DFT results

Calculations on PbVNO2 [P4/mmm] with CHGNet 0.3.0 (machine-learned potential) yield a bulk modulus of 163 GPa.
With LDA, we obtain for ordered TiS<sub>0.8</sub>Se<sub>1.2</sub> [C2/m] (remark: doubtful: it includes the strain energy of another functional's geometry) an energy of formation of -1.38 eV per atom.
With MACE-MPA-0+D3(BJ) (machine-learned potential), we obtain for CuSSbSi [R3m] an energy of formation of -0.17 eV per atom.
With HSE06, we obtain for indium niobate [P2/c] (uniaxially strained by +0.8% along [100]) a theoretical smallest direct gap of 4.936 eV.
Calculations on C10H10Br4 [P21/c] (at 4 GPa) with r2SCAN+D3(BJ) yield a lattice constant a of 6.358 Å, a lattice constant b of 9.560 Å, a lattice constant c of 8.500 Å, a density of 2.968 g/cm³, a mean distance to the nearest neighbour of 1.282 Å and a shortest distance from Br to its first shell of neighbours of 1.975 Å. As measured, C10H10Br4 (P21/c) has a = 6.97, b = 9.88, c = 9.235 Å (single crystal, 298 K, single-crystal X-ray diffraction, on the paper's own axes).
Calculations on AgRu<sub>5</sub>W<sub>4</sub> [C2/m] with r²SCAN yield an energy of formation of 0.18 eV per atom.
With HSE06, we obtain for FeInNbRu [F-43m] (+1.5% (001) biaxial strain) a theoretical smallest direct gap of 1.282 eV, an energy relative to the unstrained cell of 7.956 meV/atom and a mean in-plane stress, positive in tension of 5.589 GPa.
Calculations on AlCr<sub>2</sub>O<sub>6</sub>Sc [R3] (uniaxially strained by -0.8% along [0001]) with CHGNet 0.3.0 (machine-learned potential) yield an energy relative to the unstrained cell of 0.354 meV/atom and a uniaxial stress, positive in tension of -1.322 GPa.
With TM, we obtain for N<sub>2</sub>NbRuZr [R3m] (uniaxially strained by -2% along [0001]) a density of states within about 0.2 eV of the Fermi level of 0.589 states/eV per atom.
Calculations on BiS<sub>2</sub>Sc [C2/c] with HSE06 yield a theoretical band gap of 0.00 eV.
Calculations on layered hexagonal MgMoN<sub>2</sub> with CHGNet 0.3.0+D3(BJ) (machine-learned potential) yield a volume of 9.6 Å³ per atom. As measured, it has a volume of 9.68 Å³/atom (298 K, diffraction).
With r²SCAN, we obtain for Ba2InAl [R3m] a density of 3.843 g/cm³, a mean distance to the nearest neighbour of 3.192 Å, a lattice constant a of 4.721 Å, a lattice constant c of 27.96 Å and a mean distance from the In site to its 3 nearest neighbours of 2.726 Å.
Calculations on lead zinc tungstate [I4/m] with HSE06 yield a theoretical smallest direct gap of 3.647 eV and a median energy of the optical transitions of 6.778 eV.
With MACE-MPA-0 (machine-learned potential), we obtain for TiCu3Al [Cmcm] a shear modulus (Hill average) of 52.31 GPa, a Young's modulus (Hill average) of 139.2 GPa, a Poisson's ratio (Hill average) of 0.331, a longitudinal speed of sound in a polycrystal of 5.593 km/s, a transverse speed of sound in a polycrystal of 2.814 km/s and an elastic Debye temperature of 396.1 K.
Calculations on C<sub>12</sub>H<sub>4</sub>P<sub>2</sub>Se<sub>2</sub> [P-1] (at a pressure of 2 GPa) with HSE06+D3 yield a longest distance from C to its first shell of neighbours of 1.544 Å and a change in volume of -15.25 %.
Calculations on titanium monosilicide [P4/mmm] with PBEsol yield a theoretical band gap of 0.00 eV. In experiments on TiSi (Pnma), the band gap is 0 eV (metallic, no gap).